Compound	Symmetry	System	experiment	Theory	Result
Na2AlGaS4	I-4	-	-	OFR2	hole effective mass mh* harmonically averaged over directions 0.736 mₑ
Mg3Cd3SeTe5	P3m1	-	-	DFT (PBEsol)	electron band mass 0.12 mₑ
Cu2MoBr6	R-3	+1.2% biaxial strain in the (0001) plane	-	PBEsol+SOC	average DOS within approximately ±0.2 eV of the Fermi level 0.508 states/eV per atom; maximum spin magnetic moment on a single atom 1.797 μB; maximum absolute m_orb over all atomic sites 0.062 μB
SrLu2S2H4	I4/mmm	-	-	PBEsol+D3(BJ)+SOC	isotropic shear modulus μ (Hill approximation) 63.33 GPa; Hill Young's modulus EH 151.8 GPa; elastic modulus C11 173.9 GPa; elastic modulus C12 38.42 GPa; elastic modulus C13 49.15 GPa; elastic modulus C33 135.9 GPa
ordered PbSe0.5Te0.5	Pmm2	+2.4% uniaxial strain along [010]	-	HSE06 hybrid DFT	lowest optical-branch frequency at the BZ center (negative for an imaginary mode) -60.50 1/cm
Al2In3P4Sb	R3m	-	-	DFT-LDA	volume per atom 24.4 Å3/atom
LiPN2	I-42d	-	-	DFT (PBEsol)	calculated smallest valence-to-conduction band gap at the same k-point 4.498 eV
Sr4Zn	I4/m	-	-	optB88-vdW	volume per atom 43.5 Å3/atom
titanium digermanide (TiGe2)	I4/mmm	on the lattice of WGe2	-	SOGGA11	lowest optical-branch frequency at the BZ center (negative for an imaginary mode) 148.7 1/cm
AuPd3	I4/mmm	on the lattice of AuCu3	-	DFT (PBEsol)	ab-plane electron-phonon resistivity at 300 K 4.509 micro-ohm cm; phonon resistivity ρph parallel to c at T = 300 K 6.284 micro-ohm cm; λ 0.175; electronic mean free path ℓ at 300 K 19.23 nm
SnSTe	P63mc	+1% uniaxial strain along [1-100]	-	r2SCAN+D3(BJ)	unit-cell parameter a 3.922 Å; lattice constant c 12.35 Å; mass density 5.662 g/cm³; mean nearest-neighbour distance 2.729 Å; shortest center-to-vertex distance in the Te coordination polyhedron 2.884 Å; first-shell Te bond distance (max.) 2.886 Å
ilmenite-type zinc metatitanate	-	+1.2% biaxial strain in the (0001) plane	unstrained ZnTiO3 (R-3): a = 5.078, c = 13.924 Å (single crystal, single-crystal X-ray diffraction); unstrained ZnTiO3 (R-3): density 5.16 g/cm³	r2SCAN meta-GGA	unit-cell parameter a 5.132 Å; lattice constant c 13.74 Å; mass density 5.127 g/cm³; mean nearest-neighbour distance 1.911 Å; shortest center-to-vertex distance in the Zn coordination polyhedron 2.030 Å; first-shell Zn bond distance (max.) 2.246 Å